Calculated properties

With SevenNet-l3i5 (machine-learned potential), we obtain for Sr2HfTiO6 in I4/m (remark: without LO-TO splitting) a top zone-centre optical mode of 797 cm⁻¹.

Calculations on RhPb in P63/mmc with PBE (remark: without LO-TO splitting) yield a top zone-centre optical mode of 169 cm⁻¹.

With PBEsol, we obtain for cubic LiBaF3 in Pm-3m ([110]–[001] shear strain: +3%) (remark: without LO-TO splitting) a top zone-centre optical mode of 401 cm⁻¹.

With vdW-DF-cx, we obtain for tetragonal SnWO5 in I4mm (remark: without LO-TO splitting) a top zone-centre optical mode of 1018 cm⁻¹.

Calculations on cubic Fe4Co3Ni in Im-3m with PET-OMat-S (machine-learned potential) (remark: without LO-TO splitting) yield a top zone-centre optical mode of 284 cm⁻¹.

Calculations on a two-dimensional crystal of SnS2 (uniaxial Δa/a0 = +2%, with a the shortest lattice vector) with r²SCAN+D3(BJ) (remark: without LO-TO splitting) yield a top zone-centre optical mode of 358 cm⁻¹.

Calculations on tetragonal MgO in P4_2/mnm (lattice parameters set to ZnO values) with BLYP (remark: without LO-TO splitting) yield a top zone-centre optical mode of 605 cm⁻¹. As measured, unstrained MgO (rocksalt, Fm-3m) has a highest zone-centre phonon of 396 cm⁻¹ (single crystal, 300 K, infrared spectroscopic ellipsometry).

With LDA, we obtain for B2 MgPd (remark: without LO-TO splitting) a top zone-centre optical mode of 255 cm⁻¹.

With PBEsol, we obtain for tetragonal Ba2GaSbO6 in P4/mmm (remark: without LO-TO splitting) a top zone-centre optical mode of 648 cm⁻¹.

With PET-OMAD-S+D3(BJ) (machine-learned potential), we obtain for Zn5Se2Te3 in I-4m2 (remark: without LO-TO splitting) a top zone-centre optical mode of 228 cm⁻¹.

Calculations on monoclinic Fe3Co2Ni in P2/m with MACE-MPA-0 (machine-learned potential) (remark: without LO-TO splitting) yield a top zone-centre optical mode of 255 cm⁻¹.

With PBEsol, we obtain for Sr2NI in R-3m (on the lattice of Ba2NI) (remark: without LO-TO splitting) a top zone-centre optical mode of 300 cm⁻¹.

Calculations on B2 NiAl ((001) biaxial strain, ε = -0.75%) with PBEsol (remark: without LO-TO splitting) yield a top zone-centre optical mode of 306 cm⁻¹.

With PET-OMat-S (machine-learned potential), we obtain for orthorhombic PbSi3C2Ge2 in Amm2 (remark: without LO-TO splitting) a top zone-centre optical mode of 781 cm⁻¹.

With PBEsol, we obtain for cadmoselite (CdSe) (-1% strain applied along the [0001] axis) (remark: without LO-TO splitting) a top zone-centre optical mode of 188 cm⁻¹.

With PET-OMAD-S (machine-learned potential), we obtain for AlB2 in P6/mmm (on the lattice of MgB2) (remark: without LO-TO splitting) a top zone-centre optical mode of 841 cm⁻¹. In the lab, unstrained AlB2 (hexagonal AlB2-type, P6/mmm) shows a highest zone-centre phonon of 980 cm⁻¹ (Raman scattering).